CuPd2La2 (Immm, orthorhombic), (100)-oriented surface, 9.1 Å thick by GGA-PBEsol -> work function 3.10 eV
GeS (P3m1, trigonal), two-dimensional (2D) nanosheet, number of layers: 3 by HSEsol -> calculated E_gap 0.89 eV; vs measured: GeS (Pnma): band gap = 1.6 eV (nanostructure, 60 layers, absorption edge)
PdNaKSe2 (Cmc2_1, orthorhombic), (110)-oriented surface, 3.6 Å thick by GGA-PBEsol -> average nearest-neighbour interatomic distance 2.596 angstrom, height difference between the highest and lowest nuclei in the film 3.980 angstrom, minimum interatomic distance 2.337 angstrom
CoZr2Ge2 (C2/m, monoclinic) by GGA-PBEsol -> ΔHf -0.83 eV/atom
ZnCoTe2O6 (P21/c) by PBE0 -> atomic volume 12.2 Å^3/atom
MnCrMg6O8 (P4/mmm, tetragonal), neutral Mg vacancy (V_Mg) (site 1 of 3), supercell of 32 atoms by r²SCAN -> electronic DOS in a window of about ±0.4 eV centered on the Fermi energy 0.064 states/eV per atom, spin polarization P close to the Fermi level 100 %, net magnetic moment of the simulation cell (spin only) 16 μ_B, maximum atom-resolved spin moment 4.188 μ_B
V5Ta5Ge6 (Amm2, orthorhombic), Sn dopant on a Ge site (Sn_Ge) (site 2 of 4), substitution level 1/12 by OFR2 -> electronic DOS in a window of about ±0.4 eV centered on the Fermi energy 0.657 states/eV per atom
Zn6Zr5Y (Immm, orthorhombic) by HSE06 -> electronic DOS in a window of about ±0.4 eV centered on the Fermi energy 0.474 states/eV per atom
ordered Sn0.125Ge0.625Si0.25 (Pm, monoclinic), neutral antisite Si on the Sn sublattice (Si_Sn), supercell of 32 atoms by GFN1-xTB (tight binding) -> calculated E_gap (HOMO-LUMO) 0.080 eV
Au3Ag4In2 (C2/m), (001) surface, 8.2 Å film by r²SCAN -> average nearest-neighbour interatomic distance 2.769 angstrom, height difference between the highest and lowest nuclei in the film 6.717 angstrom, minimum interatomic distance 2.717 angstrom
AlCu6Y2 (P-3m1, trigonal), Sc dopant on an Y site (Sc_Y), substitution level 1/6 by HSE06 -> electronic DOS in a window of about ±0.4 eV centered on the Fermi energy 0.385 states/eV per atom
InCuSiTe4 (I-4, tetragonal), Mn dopant on a Cu site (Mn_Cu), substitution level 1/5 by r²SCAN -> lattice constant a 6.329 angstrom, unit cell dimension c 11.33 angstrom, average of the 4 shortest interatomic distances from the doping site 2.720 angstrom, relative variation of the volume per atom 2.439 %
Ga2Ru3V3 (R3m, rhombohedral), (11-20)-oriented surface, 10.5 Å thick by r²SCAN -> work function 4.63 eV
Ir3Hf2Mg (P4/mmm, tetragonal), (101)-oriented surface, 12.0 Å thick by HSEsol -> electronic DOS in a window of about ±0.2 eV centered on the Fermi energy 0.295 states/eV per atom
WTi7C6N2 (Pm, monoclinic), Hf dopant on a Ti site (Hf_Ti) (site 1 of 7), substitution level 1/14 by HSE06 -> substitution energy E_sub 0.47 eV
ZnFe8 (I4/mmm, tetragonal) by GGA-PBEsol -> elastic modulus C13 129.3 GPa, elastic modulus C33 209.0 GPa, elastic modulus C44 120.6 GPa, maximum atom-resolved spin moment 2.212 μ_B, Poisson's ratio (Hill) 0.294, longitudinal wave velocity of the polycrystalline aggregate 5.678 km s⁻¹
FeB4 (P6_3/mmc, hexagonal), (10-10)-oriented surface, 4.9 Å thick by r²SCAN -> electronic DOS in a window of about ±0.2 eV centered on the Fermi energy 0.198 states/eV per atom, spin polarization P close to the Fermi level -30.72 %, maximum atom-resolved spin moment 2.627 μ_B
Au3Ba2Si (Pmm2, orthorhombic) by HISS -> electronic DOS in a window of about ±0.4 eV centered on the Fermi energy 0.431 states/eV per atom
MoV2, slab model of the (110) surface, thickness ≈ 11 Å, Nb substituted for the outermost V by HSE06 -> work function 4.87 eV
MgCaGe (Pnma, orthorhombic), (100)-oriented surface, 18.5 Å thick by r²SCAN -> calculated lowest direct bandgap 0.436 eV
FrSeO2F (P2_1/m, monoclinic), (010)-oriented surface, 16.5 Å thick by r²SCAN (remark: doubtful: the cell isn't fully relaxed) -> ionisation energy 6.78 eV
Cu5Mg (C2/m, monoclinic), (100)-oriented surface, 11.6 Å thick by HSE06 -> calculated E_gap 0.00 eV
AlScO3 perovskite (Pnma, orthorhombic) by r2SCAN+D3(BJ) -> atomic volume 9.2 Å^3/atom; vs measured: volume = 9.30 Å³/atom (293 K, diffraction)
Ni2Pt7, slab model of the (11-20) surface, film thickness ~7 Å, {211}-oriented with respect to the parent cubic axes, Pd in place of the outermost Pt by HSEsol -> magnetic moment per atom 0.59 Bohr magnetons per atom
Ba3Ir4Ge16 (Fmmm), Sr substituting for Ba (18-fold site), 1 in 6 by r2SCAN+rVV10 -> substitution energy E_sub 0.35 eV
B5P2As2Sb (R3m, rhombohedral), Si dopant on an As site (Si_As) (site 2 of 2), substitution level 1/6 by GGA-PBEsol -> substitution energy E_sub 0.49 eV
MgCd3ZnTe5 (R3m), (11-20) surface, 4.5 Å film by LDA (remark: doubtful: it includes the strain energy of another functional's geometry) -> E_surf 0.37 J/m²
AuRhLa3 (Cmcm, orthorhombic), (100)-oriented surface, 8.2 Å thick by PET-MAD-S 1.6 (machine-learned potential) -> E_surf 0.96 J/m²
PbTiSr2O6 (P2_1/c, monoclinic) by r²SCAN -> lattice constant a 5.713 angstrom, length of lattice vector b 5.740 angstrom, unit cell dimension c 9.884 angstrom
Ti3InN (Pm-3m), Rh substituting for In, 1 in 8 by LDA (remark: doubtful) -> net magnetic moment of the simulation cell (spin only) 0.050 μ_B, maximum atom-resolved spin moment 0.002 μ_B
IrCaP (P2_13, cubic), (001)-oriented surface, 12.3 Å thick by HSE06 (remark: doubtful: it includes the strain energy of another functional's geometry) -> E_surf 1.47 J/m²
SnSi8C (R3m) by r²SCAN (remark: doubtful: it includes the strain energy of another functional's geometry) -> ΔHf 0.30 eV/atom